* Ag2TlBiCl6 (R3), +3% biaxial strain in the (0001) plane: DFT-PBEsol (remark: without LO-TO splitting) top optical phonon 248 cm⁻¹
* MgRh2AgB (P4/mmm): AM05 (remark: without LO-TO splitting) top optical phonon 599 cm⁻¹
* CdNa2SSnTe3 (Cm, monoclinic), using the Na2ZnSnSTe3 cell parameters: DFT-r2SCAN (remark: without LO-TO splitting) top optical phonon 329 cm⁻¹
* BiHf2NaO6 (R3, rhombohedral), +1% strain applied along the [11-20] axis: DFT-r2SCAN (remark: without LO-TO splitting) top optical phonon 795 cm⁻¹
* AsGa2In2Sb3 (Pmm2, orthorhombic), +2% (100) biaxial strain, out-of-plane dimension fixed: DFT-PBEsol (remark: without LO-TO splitting) top optical phonon 211 cm⁻¹
* AlB2P3 (P3m1, trigonal), +0.75% strain applied along the [0001] axis: DFT-PBEsol (remark: without LO-TO splitting) top optical phonon 739 cm⁻¹
* Cu2Nb (Immm, orthorhombic): SOGGA (remark: without LO-TO splitting) top optical phonon 238 cm⁻¹
* WRu2VC4 (Pmm2): SevenNet-l3i5 (machine-learned potential) (remark: without LO-TO splitting) top optical phonon 746 cm⁻¹
* LaVO4 (I41/a), started as C2/c: DFT-r2SCAN (remark: without LO-TO splitting) top optical phonon 849 cm⁻¹ [lab value: LaVO4 (monazite, P21/c): highest zone-centre phonon 881 cm⁻¹ (infrared)]
* VRh3 (Pm-3m), +0.75% uniaxial strain along [111]: DFT-PBEsol (remark: without LO-TO splitting) top optical phonon 238 cm⁻¹
* As3Ga3NSb (Pmm2, orthorhombic): DFT-PBEsol (remark: without LO-TO splitting) top optical phonon 400 cm⁻¹
* copper aluminum selenide (CuAlSe2) (Pm, monoclinic), under an applied pressure of 0.5 GPa: rVV10 (remark: without LO-TO splitting) top optical phonon 354 cm⁻¹
* Nb3Pd (Pm-3n, cubic), using the V3Pd cell parameters: DFT-r2SCAN (remark: without LO-TO splitting) top optical phonon 342 cm⁻¹
* Sc6SiSn2Te3 (C2/m, monoclinic), under an applied pressure of 1.5 GPa: PET-OMAD-S (machine-learned potential) (remark: without LO-TO splitting) top optical phonon 324 cm⁻¹
* CdAs2 (I4122), -4.5% biaxial strain in the (110) plane: BLYP+D3(BJ)-ATM (remark: without LO-TO splitting) top optical phonon 259 cm⁻¹
* Al3Ga2PSb4 (R3m, rhombohedral): DFT-r2SCAN (remark: without LO-TO splitting) top optical phonon 419 cm⁻¹